DFT results

r²SCAN gives a W substitutional on Ti (W_Ti) in TiCoPt₂Al₂ (Amm2) (1/6 substitution) (remark: doubtful: it includes the strain energy of another functional's geometry) a substitution energy of 2.30 eV.
PBEsol predicts that InF₃ (R-3m) has a volume of 17.8 Å³ per atom. Experimentally, InF3 (R-3c) has a volume of 15.19 Å³/atom (diffraction).
PBEsol predicts that the (11-20) surface of AuCu3 (R-3m) (8.1 Å film) (remark: doubtful: the k-mesh, or the interpolation on it, may be too coarse) has a density of states within about 0.2 eV of the Fermi level of 0.341 states/eV per atom.
PBE gives the (11-20) surface plane of Al₅PAs₄ (R3m) (8.0 Å thick film) an ionization potential of 5.43 eV.
PBEsol gives the (10-10) surface plane of wurtzite LiBr (14.3 Å thick film) an ionization potential of 7.07 eV.
PBEsol predicts that In₂GaAl₃P₃N₃ (Cm) (remark: doubtful: it includes the strain energy of another functional's geometry) has an energy of formation of -0.49 eV per atom.
PBE gives Ba7Ga4As9 (Pmmn) (remark: doubtful: it includes the strain energy of another functional's geometry) an energy of formation of -0.88 eV per atom.
LDA predicts that HfC (I4/mmm) (+0.5% biaxial strain in the (001) plane) (remark: doubtful) has a density of states within about 0.4 eV of the Fermi level of 0.142 states/eV per atom.